With r2SCAN+D3(BJ), we obtain for Sc2InN3 (P-3m1) (-2% biaxial strain in the (10-10) plane) a hole eff. mass (directional harmonic avg.) of 0.421 m_e. Calculations on L12 Ni3Fe with DFT-PBE yield a mean atomic volume of 11.1 Å^3/atom. Measurements on it find a volume of 11.14 Å³/atom (diffraction).